Ba2WTiO6 (Fm-3m) by PET-OMat-S (machine-learned potential) -> lowest optical phonon frequency at Γ (imaginary shown as negative) 116.9 cm^-1
AuCl3 (P21/c) by r2SCAN+D3(BJ) -> V/N 25.9 Å³ per atom; vs expt.: volume 26.81 Å³/atom (diffraction)
C10H10Cl4N2Zn (No. 14) by HSE06+D3(BJ) (remark: doubtful: the cell isn't fully relaxed) -> computed band gap E_g 3.43 eV
In4Al3PAs6 (No. 160) by GGA-PBEsol -> V/N 25.4 Å³ per atom
sodium scandium telluride NaScTe2 (No. 166) by r2SCAN meta-GGA -> average electron effective mass 0.62 m₀
W-Ni compound WNi7 (No. 187) by MS-B86bl -> formation energy 0.02 eV atom⁻¹
nitrosyl bromide (No. 62) by SevenNet-0+D3(BJ) (machine-learned potential) (remark: doubtful: it relaxed to a cell whose proportions differ from the given one's by over 8%) -> arithmetic mean of the Voigt and Reuss shear moduli 4.35 GPa, aggregate Young's modulus Y (VRH) 12.01 GPa, Poisson's ratio ν_H in the Hill approximation 0.380
uranium iron sulfide UFeS3 (No. 63) by HSE06 hybrid DFT -> total magnetic moment per atom 0.40 μB/atom
ordered Ga0.4Sc0.6N (No. 12) by MS1 -> computed band gap E_g 1.61 eV
Cd2La3YO8 (Amm2) by TASK (remark: doubtful) -> directionally averaged hole effective mass (harmonic mean) 0.780 m₀
Sr2YRuO6 (P4/mmm) by GGA-PBEsol (remark: doubtful) -> electronic density of states near the Fermi level (within about 0.2 eV) 0.392 states/eV per atom, spin polarisation of the electronic states near the Fermi level 44.06 %
Pt-Ag compound PtAg3 (No. 221), sheared by +1.2% between the [001] and [110] axes by MACE-MPA-0 (machine-learned potential) -> strain energy per atom 0.429 meV/atom, shear stress τ 0.664 GPa
LaNiAs (P63/mmc) by PBEsol+DMFT -> maximum dynamically screened moment of a d shell in the paramagnetic state 0.042 Bohr magnetons, highest instantaneous on-site magnetic moment of the d electrons 0.986 Bohr magnetons, quasi-particle mass in units of the bare band mass 1.136
Ti-Mo-Cu compound Ti4MoCu3 (No. 123) by SCAN+rVV10 -> electronic density of states near the Fermi level (within about 0.2 eV) 0.793 states/eV per atom, spin polarisation of the electronic states near the Fermi level 1.48 %, largest on-site spin moment 0.730 Bohr magnetons
CaCu2AsSb (No. 156) by PET-OMat-S (machine-learned potential) -> formation energy -0.35 eV atom⁻¹
dimanganese phosphide (No. 194) by PET-OMat-S (machine-learned potential) -> V/N 11.8 Å³ per atom; vs expt.: Mn2P (P-62m): volume 12.26 Å³/atom (diffraction)
tetragonal rutile tin(IV) oxide, biaxially strained by +3% in the (100) plane by GGA-PBEsol -> computed E_g (direct) 0.641 eV; vs expt.: unstrained SnO2 (rutile, P42/mnm): band gap 3.7 eV (0 K)
Fe-Pt-Ni compound FePt2Ni (No. 123), biaxially strained by -1.5% in the (001) plane by r2SCAN+SOC -> total magnetic moment per atom 1.26 μB/atom
Ta-Ru compound Ta3Ru (No. 223) by HSE06 hybrid DFT -> V/N 16.8 Å³ per atom
ordered Ba0.25Sr0.75AuSn (No. 12) by vdW-DF2 -> V/N 32.2 Å³ per atom
Hf4CrC2N3 (No. 107) by HSEsol (remark: not the ground state) -> computed band gap E_g 0.00 eV
tetragonal yttrium oxide fluoride (No. 129) by r2SCAN meta-GGA -> lowest optical phonon frequency at Γ (imaginary shown as negative) 135.5 cm^-1
Cu2CdTiSe2Te2 (No. 42) by r2SCAN meta-GGA -> formation energy -0.54 eV atom⁻¹
HfSi5N8 (No. 82), biaxially strained by +2% in the (001) plane by DFT-LDA -> computed band gap E_g 3.28 eV
chromic fluoride (No. 221) by r2SCAN-L -> computed band gap E_g 0.00 eV
LaH2Br (R-3m), +2.25% shear strain between [11-20] and [0001] by TASK -> directionally averaged hole effective mass (harmonic mean) 0.585 m₀
strontium silver zinc phosphide Sr3Ag2Zn2P4 (No. 164) by r2SCAN meta-GGA -> unit cell dimension a 4.290 Å, unit cell dimension c 15.39 Å, D_calc 4.965 g/cm^3, mean nearest-neighbour (NN) spacing 2.656 Å, minimum distance from Ag to its nearest neighbors 2.477 Å, longest Ag bond length in the first coordination shell 2.477 Å
Zr6MnSn2 (P-62m) by PET-OMat-S (machine-learned potential) -> elastic stiffness constant C44 64.63 GPa, Poisson's ratio ν_H in the Hill approximation 0.292, longitudinal sound speed in the polycrystalline material 4.850 km/s, transverse elastic wave velocity in the polycrystal 2.629 km/s, Debye temperature Θ_D from the average sound velocity 313.8 K
calcium hafnium oxide Ca2Hf7O16 (No. 148) by r2SCAN meta-GGA -> computed band gap E_g 4.94 eV
Na4TeO5 (No. 79) by r2SCAN meta-GGA -> average electron effective mass 0.51 m₀
ordered Cd0.4Mg0.6Te (No. 119) by r2SCANh -> computed band gap E_g 2.65 eV
VS2 (P42/mnm) by r2SCAN meta-GGA -> unit cell dimension a 5.702 Å, unit cell dimension c 3.201 Å, D_calc 3.671 g/cm^3, mean nearest-neighbour (NN) spacing 2.291 Å, minimum distance from S to its nearest neighbors 2.291 Å, longest S bond length in the first coordination shell 2.393 Å